First-principles data

crystal  symmetry  measured  method  result
hafnium niobium nitride (HfNbN2)  R-3m, no. 166  -  r²SCAN  shear modulus 164.1 GPa; modulus of elasticity in tension 415 GPa
strontium protactinium oxide (SrPa2O6)  Fddd, no. 70  -  r²SCAN  magnetic moment 0.0 μB per atom
Ca2EuCoO5  P4mm  -  r²SCAN  formation energy from the elements -2.6 eV per atom
calcium zinc nitride (Ca2ZnN2)  I4/mmm, no. 139  formation enthalpy -379 kJ/mol (298 K, calorimetry)  r²SCAN  formation energy from the elements -0.9 eV per atom
manganese iron sulfide (Mn5Fe2S8)  Pm, no. 6  -  r²SCAN+rVV10  density 3.38 g/cc; formation energy ΔEcp relative to the most competing phases 42 meV atom⁻¹; E_coh 4.34 eV per atom
lutetium copper beryllium sulfide (LuCu3BeS4)  Cc, no. 9  -  r²SCAN  formation energy from the elements -0.9 eV per atom
rubidium copper phosphide (Rb2CuP)  Cmcm, no. 63  -  GGA-PBE  density 3.64 g/cc; formation energy ΔEcp relative to the most competing phases -18 meV atom⁻¹; E_coh 2.43 eV per atom
silver chromium fluoride (AgCrF5)  C2/c, no. 15  -  r²SCAN  atomic volume 14 A^3/atom
rhenium osmium boride (Re2Os5B4)  R-3m, no. 166  -  r²SCAN  density 18.04 g/cc; formation energy ΔEcp relative to the most competing phases 41 meV atom⁻¹; E_coh 7.53 eV per atom; DOS at EF 0.32 per eV per atom
cesium cobalt iron oxide (CsCoFeO4)  I-4, no. 82  -  r²SCAN+rVV10  magnetic moment 1.4 μB per atom
lithium bismuth sulfide (Li3BiS4)  I-42m, no. 121  -  r²SCANh  calculated bandgap 2.0 eV
Hf-Ir compound HfIr3  P6_3/mmc, no. 194  -  r²SCAN  density 20.33 g/cc; E_coh 7.72 eV per atom; DOS at EF 0.551 per eV per atom